Calculated properties

* AgI5Na4 [#166], neutral vacant sodium site (site 2 of 2), periodic cell with 30 atoms: PBEsol (remark: doubtful: the moment doesn't fit the electron count, so bands are partly filled on this k-mesh) total spin moment per cell 0.765 μB, maximum spin magnetic moment on a single atom 0.090 μB
* Ba3NaO9Ru2 [#164], calcium incorporated on the barium sublattice (site 1 of 2), 1-in-6 replacement: PET-OMAD-S (machine-learned potential) substitutional energy 0.5 eV
* B5H3O11Sr2 [#5], neutral vacant hydrogen site (2-fold site), periodic cell with 42 atoms: r²SCAN total spin moment per cell 1 μB, maximum spin magnetic moment on a single atom 0.680 μB
* As4In7P3 [#146], germanium incorporated on the arsenic sublattice (site 2 of 2), 1-in-8 replacement: PBEsol (remark: doubtful) total spin moment per cell 0.212 μB, maximum spin magnetic moment on a single atom 0.031 μB
* MoTi2Zn2Zr [#65]: PBEsol longitudinal wave velocity of the polycrystalline aggregate 5.119 km/s, transverse wave speed c_T in a polycrystalline solid 2.415 km/s, Debye temperature (elastic) 320.2 K
* GaSn2Ti6 [#157], neutral gallium-on-tin antisite defect, vs. pure elements, 27 atoms/cell: r²SCAN defect formation enthalpy ΔH_f 0.1 eV
* C4HfTa2W [#160], zirconium incorporated on the tantalum sublattice (site 3 of 4), 25% Zr doping: TPSS electronic DOS in a window of about ±0.4 eV centered on the Fermi energy 0.300 states/eV per atom
* Cr4ZnC2P [P-6m2], (11-20) surface, 5.7 Å film: LDA (remark: doubtful: it includes the strain energy of another functional's geometry) surface energy σ 2.7 J m-2
* CoFe2, (001) surface slab, approx. thickness: 12 Å, orientation: {110} (parent cubic basis), substitution: Ru for outermost Fe: PBEsol average nearest-neighbor distance 2.409 Å, thickness between the outermost atoms 10.15 Å, separation between a replacement atom and the closest atom in the rest of the thin film 2.540 Å
* AlMo14W [#123], neutral vacant molybdenum site (site 1 of 5), vs. pure elements, 32 atoms/cell: vdW-DF-C09 (remark: doubtful: it includes the strain energy of another functional's geometry) defect formation enthalpy ΔH_f 4.3 eV
* silicon disulfide (SiS2), (010) surface slab, thickness ~12 Å, O replacing the outermost S atoms: HSE06 calculated band gap 4.2 eV
* GePt2Sc [#63]: r²SCAN density 12.67 g/cm^3, average nearest-neighbor distance 2.596 Å, lattice parameter a 3.645 Å, unit-cell parameter b 10.28 Å, c 7.103 Å, mean interatomic distance between germanium and its 9 nearest neighbouring atoms 2.666 Å
* sodium tin bromide (NaSnBr3) [#36], ultrathin sheet, 1L: HISS calculated band gap 3.3 eV
* SRO (SrRuO3) [#166]: SevenNet-0 (machine-learned potential) C44 3.43 GPa, highest Γ-point phonon frequency of the simulation cell 647.1 cm-1, polycrystalline Poisson's ratio ν (Hill average) 0.430 [measured: SrRuO3 (Pnma): Poisson's ratio = 0.343 (polycrystal, 97% dense, ultrasonic pulse-echo)]
* CdGa4SSb4 [#160]: HSE06 calculated minimum vertical band gap 0.764 eV
* trirutile nickel antimonate: PET-OMat-S (machine-learned potential) V/N 12 Å^3/atom